First-principles data

Within DFT (PBEsol), Sc4RhCo2Hg (space group R-3m, #166) (+1.2% equibiaxial strain in (0001)) is found to have a cell volume per atom of 16.8 A^3/atom.
Within HSE06 hybrid DFT, Fe6BP2 (space group P-62m, #189) (FM state) (remark: doubtful: it includes the strain energy of another functional's geometry) is found to have a ΔEf of -0.14 eV/atom.
Ga3B3As4Sb2 (space group P3m1) (-1.2% biaxial strain in the (0001) plane) was studied in r2SCAN meta-GGA, where its ε⊥ (normal to the (0001) plane) equals 0.423 %.
Within DFT (PBEsol), BaScLiSSe2 (space group Cmcm, #63) is found to have a conduction-band effective mass of 0.47 m0.
Within PET-OMat-S (machine-learned potential), Y4Zn3Ga (space group R-3m) (+2.4% uniaxial strain along [1-100]) is found to have a strain energy per atom of 3.568 meV/atom and an axial stress under uniaxial loading (tensile positive) of 2.037 GPa.
Within DFT (PBEsol), alpha-quartz SiO2 (+3% shear, axes [0001] and [11-20]) is found to have a strain energy per atom of 1.909 meV/atom and a σ_shear of 1.573 GPa.
Within PET-MAD-S 1.6 (machine-learned potential), Mg2HfZrRh2Ga2 (space group P-4m2) (P-4m2 order with 100% unlike pairs) is found to have a cell volume per atom of 16.7 A^3/atom.
KLiMnO2 (space group C2/m) (spins alternating (010) planes) was studied in HSE06 hybrid DFT, where its largest on-site spin moment equals 4.175 Bohr magnetons and its energy difference ΔE with respect to the ferromagnetically initialised state equals -0.80 meV per Mn atom.
Within r2SCAN+D3(BJ), C18H8N4Te2 (space group C2/m, #12) (+1% equibiaxial strain in (001)) is found to have a lattice parameter a of 11.14 angstrom, a b-axis length of 19.12 angstrom, a c of 3.337 angstrom, a ρ_calc of 2.523 g/cm^3, a ⟨dNN⟩ of 1.273 angstrom and a shortest N–neighbor distance in the first coordination shell of 1.303 angstrom.
Within revTPSS, CaPAsO6 (space group P312) (remark: doubtful) is found to have a direction-averaged hole mass mh (harmonic mean) of 5.951 m0.
Experiment gives UAsSe (P4/nmm) a saturation moment per atom of 0.43 μB (4.2 K, spontaneous moment from easy-axis magnetisation). Within optB86b-vdW, UAsSe (space group P4/nmm, #129) is found to have a net magnetic moment μ of 0.78 μB/atom.
LuTi2Ir2 (space group I4/mmm, #139) was studied in r2SCAN meta-GGA, where its ΔEf equals -0.89 eV/atom.
vacancy-ordered double perovskite Cs2TeBr6 (uniaxial [001] strain of +1.5%, laterally clamped) was studied in DFT (PBEsol), where its conduction-band effective mass equals 0.40 m0.
Within r2SCAN meta-GGA, AlB2-type NbB2 (+2.4% equibiaxial strain in (10-10)) is found to have an electronic DOS in a window of about ±0.2 eV centered on the Fermi energy of 0.361 states/eV per atom, a mean carrier speed at the Fermi energy of 8.015 10⁵ m/s, a strain energy per atom of 19.94 meV/atom and a half-trace of the in-plane stress tensor (compression negative) of 13.93 GPa.
KGaTe2 (space group Cccm, #66) was studied in TASK, where its computed direct gap Eg,dir equals 2.044 eV.
YZnSn2 (space group P4/nmm) (+3.6% uniaxial strain along [100]) was studied in PET-MAD-S 1.6 (machine-learned potential), where its strain energy per atom equals 7.539 meV/atom and its axial stress under uniaxial loading (tensile positive) equals 2.946 GPa.
Within r2SCAN meta-GGA, Cu2MnTiS4 (space group Fmm2) (on the lattice of Cu2MnZrS4) is found to have a bulk modulus K of 61 GPa.
Within r2SCAN meta-GGA, CdZrO3 (space group R-3c) is found to have a ΔEf of -2.74 eV/atom.
Within MACE-MPA-0 (machine-learned potential), Rh5Cu4 (space group I4/mmm, #139) is found to have a bulk modulus K of 182 GPa.
Within r2SCAN meta-GGA, BaLa2PdO5 (space group P4/mbm, #127) (remark: doubtful) is found to have a direction-averaged hole mass mh (harmonic mean) of 3.901 m0.
MnAu4Zn3 (space group I4/mmm, #139) was studied in OFR2, where its electronic DOS in a window of about ±0.2 eV centered on the Fermi energy equals 0.256 states/eV per atom, its spin polarisation of the electronic states near the Fermi level equals 0.06 % and its largest on-site spin moment equals 3.902 Bohr magnetons.
Within r2SCAN+D3(BJ), ordered CuSn0.5Ge0.5O3 (space group Pmm2, #25) (-1.5% equibiaxial strain in (001)) is found to have a cell volume per atom of 11.6 A^3/atom.
TiSn2O6 (space group P-31c) was studied in rigid-ion Morse (force field), where its cell volume per atom equals 11.4 A^3/atom.
TaMnGa (space group I4mm, #107) was studied in AM05+SOC, where its electronic DOS in a window of about ±0.2 eV centered on the Fermi energy equals 1.008 states/eV per atom, its largest on-site spin moment equals 0.466 Bohr magnetons and its maximum absolute local orbital moment equals 0.019 Bohr magnetons.